First-principles data

## Co2Si-type Fe2P
GGA-PBE results
V/N: 10.8 Å3/atom
experimental value: Fe2P (P-62m): volume = 10.77 Å³/atom (diffraction)

## Pu3RaRb4O12 (Cm, no. 8)
r²SCAN+rVV10 results
V/N: 18.9 Å3/atom

## Ir2RhTe3Cl3 (C2/m, no. 12)
r²SCAN+D4 results
V/N: 24.5 Å3/atom

## Ca5La4C (R3m)
GGA-PBE results
V/N: 36.5 Å3/atom

## CuBaGe2O6 (P-4, no. 81)
r2SCAN meta-GGA results
V/N: 15.7 Å3/atom

## ordered Hg0.75Cd0.25Sb (P21, no. 4)
r2SCAN meta-GGA results
V/N: 29.9 Å3/atom

## LaCoOs3B4 (P2)
r2SCAN meta-GGA results
V/N: 12.4 Å3/atom

## TiSi2 (Pnma)
GGA-PBE results
V/N: 14.6 Å3/atom
experimental value: TiSi2 (Fddd): volume = 14.14 Å³/atom (diffraction)

## Hf5Ga2O13 (Cm, no. 8), spin polarisation off
GGA-PBE results
V/N: 13.8 Å3/atom

## ZrBaF6 (Fm-3m, no. 225)
GGA-PBE results
V/N: 25.0 Å3/atom
experimental value: ZrBaF6 (Cmme): volume = 15.02 Å³/atom (293 K, diffraction)

## Tm4SeS5 (P1)
r2SCAN meta-GGA results
V/N: 25.6 Å3/atom

## RbGeTaS5 (P-1, no. 2)
r²SCAN+rVV10 results
V/N: 24.8 Å3/atom

## Mo2FeMgO8 (C2/m, no. 12)
r²SCAN+U results
V/N: 12.7 Å3/atom

## MnNi2Rb2Se4 (Fmmm, no. 69)
r²SCAN+rVV10 results
V/N: 25.1 Å3/atom

## S2Br2 (Aea2, no. 41)
r²SCAN+rVV10 results
V/N: 30.2 Å3/atom
experimental value: volume = 30.02 Å³/atom (diffraction)

## FeBr2 (C2/m, no. 12)
r²SCAN+U+rVV10 results
V/N: 25.5 Å3/atom
experimental value: FeBr2 (P-3m1): volume = 25.63 Å³/atom (293 K, diffraction)

## In5Ag7Tm4 (P-43m, no. 215)
GGA-PBE results
V/N: 21.4 Å3/atom

## InAg2Lu2 (P4/mbm, no. 127)
GGA-PBE results
V/N: 23.1 Å3/atom

## witherite (BaCO3) (Pnma)
r²SCAN+rVV10 results
V/N: 14.9 Å3/atom
experimental value: volume = 15.22 Å³/atom (diffraction)

## LiH (R3m, no. 160)
GGA-PBE results
V/N: 9.8 Å3/atom
experimental value: LiH (Fm-3m): volume = 8.16 Å³/atom (diffraction)

## Co2FeMn4 (R-3m, no. 166)
r2SCAN meta-GGA results
V/N: 12.8 Å3/atom

## Mg4Ni3Zn3 (P63/mmc)
r2SCAN meta-GGA results
V/N: 15.0 Å3/atom

## PdCoLiF6 (P-31c, no. 163)
r2SCAN meta-GGA results
V/N: 11.0 Å3/atom

## MgIr2 (Fd-3m)
r2SCAN meta-GGA results
V/N: 16.3 Å3/atom
experimental value: MgIr2 (P63/mmc): volume = 16.17 Å³/atom (diffraction)

## SnK2P2 (Ibam, no. 72)
GGA-PBE results
V/N: 32.3 Å3/atom

## WSc2O5 (C2/c, no. 15)
r²SCAN+U results
V/N: 12.1 Å3/atom

## AuBaBO3 (P21/m, no. 11)
r2SCAN meta-GGA results
V/N: 15.9 Å3/atom

## NiRbBr3 (Pm-3m, no. 221)
r2SCAN meta-GGA results
V/N: 27.2 Å3/atom
experimental value: NiRbBr3 (P63/mmc): volume = 28.40 Å³/atom (diffraction)

## Sr3Sc2O5Cl2 (Cmmm)
HSE06 hybrid DFT results
V/N: 19.1 Å3/atom

## CdHgPCl2 (C2/m, no. 12)
r2SCAN meta-GGA results
V/N: 24.0 Å3/atom

## tetragonal CaTiO3 (I4/mcm)
HSE06 hybrid DFT results
V/N: 11.1 Å3/atom
experimental value: volume = 11.76 Å³/atom (298 K, diffraction)

## TlK (Pm-3m, no. 221)
r2SCAN meta-GGA results
V/N: 37.2 Å3/atom